Calculated properties

Task: estimate the vdW-DF2 result for WAlO4 [Cmmm] (-4.5% uniaxial strain along [001]) (remark: without LO-TO splitting).
Answer: ω_max(Γ) 830 cm^-1

Task: estimate the rVV10 result for Br6 Li2 Te1 [R3̄].
Answer: orientationally averaged effective hole mass (harmonic average) 1.554 mₑ, G_Hill 9.73 GPa, isotropic Young's modulus in the Voigt–Reuss–Hill (VRH) scheme 24.82 GPa, C11 40.29 GPa, C12 12.62 GPa and C13 9.46 GPa

Q: What does DFT (PBEsol) give for Na1 P1 Zn1 [P6̄m2]?
A: The bulk modulus K is 46 GPa.

Task: estimate the r2SCAN meta-GGA result for Ag1 N2 P1 [I4̄2d] (under an applied pressure of 12 GPa).
Answer: calculated minimum vertical band gap 3.349 eV

Q: What does OFR2 give for InGa3Al2P6 [P3m1]?
A: The formation energy per atom is -0.48 eV/atom.

Task: estimate the DFT (PBEsol) result for Ce1 Co1 Si3 [Fmm2].
Answer: density of states N(E) averaged over approximately EF ± 0.4 eV 1.453 states/eV per atom and highest zone-center phonon frequency of the computed cell 422.3 cm^-1

Task: estimate the DFT (PBEsol) result for Al4 Ga1 Zn1 [P4/mmm] (in the unit cell of Mg₄ZnGa).
Answer: density of states N(E) averaged over approximately EF ± 0.2 eV 0.467 states/eV per atom, direction-averaged Drude plasma frequency 11.00 eV, ωp (basal plane) 11.18 eV, ωp ∥ c 10.64 eV, product of resistivity and electron mean free path, averaged over directions 5.937 10⁻¹⁶ Ω m² and basal-plane ρλ 5.802 10⁻¹⁶ Ω m²

Q: What does DFT-LDA give for Cd5 S4 Se1 [Imm2] (remark: doubtful: it includes the strain energy of another functional's geometry)?
A: The formation energy per atom is -0.64 eV/atom.

Q: What does OFR2 give for W2IrPt [Cmmm]?
A: The density of states N(E) averaged over approximately EF ± 0.2 eV is 0.583 states/eV per atom and the average Fermi velocity is 4.833 10⁵ m/s.

Task: estimate the MN15-L result for As2 Mg2 Sr1 [I4/mmm].
Answer: conduction-band effective mass 0.29 mₑ

Task: estimate the r2SCAN meta-GGA result for C1 N1 V2 W4 [P3̄m1].
Answer: mean atomic volume 13.0 Å3/atom

Q: What does evGW@r2SCAN give for Mg1 S2 [Pa3̄] (-1% equibiaxial strain in (001))?
A: The calculated minimum vertical band gap is 4.777 eV.

Q: What does r2SCAN meta-GGA give for C2 Fe1 N2 S2 [C2/m] (remark: not the ground state)?
A: The maximum atom-resolved spin moment is 3.393 Bohr magnetons.
In experiments on it, the ordered moment is 4.95 μB (for Fe, 10 K, neutron powder diffraction).

Q: What does PET-OMat-S (machine-learned potential) give for ilmenite-type zinc metastannate?
A: The mean atomic volume is 11.9 Å3/atom.

Task: estimate the r2SCAN meta-GGA result for As5 B2 Ga1 In2 [Cm].
Answer: mean atomic volume 20.7 Å3/atom

Task: estimate the GFN1-xTB (tight binding) result for Ir7 Rh1 [Fm3̄m] (remark: without LO-TO splitting).
Answer: ω_max(Γ) 164 cm^-1

Q: What does MACE-MPA-0 (machine-learned potential) give for Ca1 Cl4 K2 [C2/m]?
A: The formation energy per atom is -2.25 eV/atom.

Q: What does PET-OMAD-S (machine-learned potential) give for Ge8 Si3 Sn1 [P3m1]?
A: The mean atomic volume is 22.9 Å3/atom.

Q: What does HSE06 hybrid DFT give for In2Ga2AlP5 [I-4m2]?
A: The formation energy per atom is -0.47 eV/atom.

Q: What does MACE-MPA-0 (machine-learned potential) give for Au1 Si1 Sr1 [P6₃/mmc] (remark: without LO-TO splitting)?
A: The ω_max(Γ) is 211 cm^-1.

Task: estimate the PET-OMAD-S (machine-learned potential) result for C1 In4 N2 O1 [I4̄2m] (remark: metallic, and in good metals electrons carry most of the heat; the lattice part leaves out scattering by electrons, so may be too high).
Answer: average lattice thermal conductivity at 300 K 42.03 W m⁻¹ K⁻¹, phonon thermal conductivity κph in the plane normal to c at 300 K 42.80 W m⁻¹ K⁻¹, c-axis phonon thermal conductivity κph at T = 300 K 40.50 W m⁻¹ K⁻¹ and mean phonon thermal conductivity κph at 300 K, excluding phonon-isotope scattering 42.26 W m⁻¹ K⁻¹

Q: What does HSE06 hybrid DFT give for In1 N4 Sc1 Y2 [P4/mmm] (-1.5% equibiaxial strain in (001))?
A: The mean atomic volume is 13.0 Å3/atom.

Task: estimate the TASK result for H1 Ir1 S2 [R3m].
Answer: orientationally averaged effective hole mass (harmonic average) 0.886 mₑ

Task: estimate the HSE06 hybrid DFT result for Ga3 N1 Sb2 [Cm].
Answer: mean atomic volume 21.7 Å3/atom